Calculated properties

formula	space group	system	method	remark	calculated electronic band gap [eV]	measured
Y3Zn7Ga4	C2/m	-	MS2	-	0.0	-
Pd2InSe3	No. 164	-	r²SCAN	-	0.0	-
Tl2HgSnSe4	No. 121	-	HSE	-	1.1	band gap = 1.26 eV
Ba3(BO3)As	P63/mmc	-	G0W0 with spin-orbit coupling	-	2.9	-
BaCrO4	I41/a	-	HSE	-	4.1	BaCrO4 (Pnma): band gap = 2.63 eV (powder, UV-visible diffuse reflectance)
W31Cd	Fm-3m	-	r²SCAN	-	0.0	-
CuGaSeS	No. 24	-	HSE	-	1.7	CuGaSeS (I-42d): optical gap = 1.92 eV (temperature not clearly stated, probably 77 K, absorption)
Mg2V2O7	No. 15	-	DD-r²SCANH	-	6.2	-
CuZn3InS5	No. 20	-	HSE	-	2.0	-
tetragonal PbO	-	start: r²SCAN	GW (G₀W₀@r²SCAN)	-	2.1	band gap = 1.9 eV (tetragonal, indirect)
Cs8Cd7In8ReF48	No. 8	-	HSE	-	0.0	-
Sc2TiO5	No. 36	-	DD-r²SCANH	-	5.8	-
hexagonal Mg3BN3	-	-	evGW0	-	3.5	-
RbTiTaO5	No. 62	-	r²SCAN	-	3.6	-
MnNi6Al	Fm-3m	-	r²SCAN	-	0.0	-
Sr2(O2)F2	C2/m	start: r²SCAN	GW (G₀W₀@r²SCAN)	-	6.6	-
Zr7GeO8Se8	R3	-	r²SCANh	-	1.5	-
Mg2ZnS3	No. 9	-	DD-RSH-CAM with spin-orbit coupling	-	5.1	-
Mg2InSbN4	No. 7	-	HSE	-	2.3	-
CeCuSn	No. 194	-	r²SCAN	-	0.0	-
CaBiCrO5	Pbca	-	HSE	-	2.1	-
S8O	No. 29	-	r²SCAN+D4	-	2.5	-
CaGa4O7	No. 15	-	HSE	-	4.5	-
Na3ErV2O8	No. 14	-	DD-r²SCANH	4f levels left out	6.9	-
Sc5Mo2	No. 139	-	GGA-PBEsol	-	0.0	-
PbTeSe3	No. 62	-	r²SCANh	-	0.8	-
La3AgSnS7	No. 173	-	HSE	-	3.0	-
Li2ZrWO6	No. 146	-	r²SCAN	-	3.7	-
PdPS	Pbcn	-	HSE06+D3	-	1.8	optical gap = 1.38 eV (single crystal, 298 K, optical transmission)
BaMgSi	No. 62	-	HSE	-	0.4	-
LuCuTe2	No. 156	-	r²SCANh	-	1.4	-
HgReO4	P21/c	-	r²SCAN+rVV10	-	2.9	-